First-principles data

Sr2Pd3Sn2 (#12) by r2SCAN meta-GGA -> mean atomic volume 24.7 A^3/atom
LaSe2Br2 (#2) by r2SCAN+rVV10 -> mean atomic volume 32.3 A^3/atom
LaFeAl (#12) by r2SCAN meta-GGA -> mean atomic volume 21.9 A^3/atom
Rb2CuBr3Cl (#71) by r2SCAN+U+rVV10 -> mean atomic volume 30.1 A^3/atom
BaPtZn2Sn (#107) by r2SCAN meta-GGA -> mean atomic volume 23.2 A^3/atom
Zr4RhAg (#65) by r2SCAN meta-GGA -> mean atomic volume 20.2 A^3/atom
Ag4Au3Sn2 (#12) by r2SCAN meta-GGA -> mean atomic volume 19.1 A^3/atom
C14H14BrNO3 (#2) by r2SCAN+rVV10 -> mean atomic volume 9.6 A^3/atom
Li2AuTl (F-43m) by r2SCAN meta-GGA -> mean atomic volume 17.8 A^3/atom; vs experimental value: volume 17.56 Å³/atom (diffraction)
MnAu6Al (#139) by r2SCAN meta-GGA -> mean atomic volume 16.8 A^3/atom
Cs3NiBr5 (#12) by r2SCAN+U+rVV10 -> mean atomic volume 37.6 A^3/atom
Pd2CuGe (#63) by r2SCAN meta-GGA -> mean atomic volume 14.1 A^3/atom
Sc2CSb (#166) by r2SCAN meta-GGA -> mean atomic volume 18.1 A^3/atom
BaHfBi2 (#166) by r2SCAN+rVV10 -> mean atomic volume 33.6 A^3/atom
C8H10Cl3PTi (P-1) by r2SCAN+rVV10 -> mean atomic volume 11.7 A^3/atom; vs experimental value: volume 12.17 Å³/atom (218 K, diffraction)
MgCrO3 (P-1) by r2SCAN+U -> mean atomic volume 9.8 A^3/atom
CsK3Sb2O5 (#8) by r2SCAN meta-GGA -> mean atomic volume 22.7 A^3/atom
Ba2Pt3InGa4 (#115) by r2SCAN meta-GGA -> mean atomic volume 22.0 A^3/atom
SrPtSn2 (Cmcm) by r2SCAN meta-GGA -> mean atomic volume 26.3 A^3/atom
Li2NiMn2TiO8 (#12) by r2SCAN+U -> mean atomic volume 10.0 A^3/atom
Rb5NaAs2 (#194) by r2SCAN+rVV10 -> mean atomic volume 41.3 A^3/atom
K4ZnP2 (#166) by r2SCAN+rVV10 -> mean atomic volume 33.5 A^3/atom; vs experimental value: volume 34.53 Å³/atom (diffraction)
Ca6P2NS (#14) by r2SCAN meta-GGA -> mean atomic volume 23.5 A^3/atom
C4HN5 (P21/c) by r2SCAN+rVV10 -> mean atomic volume 12.1 A^3/atom; vs experimental value: volume 12.52 Å³/atom (110 K, diffraction)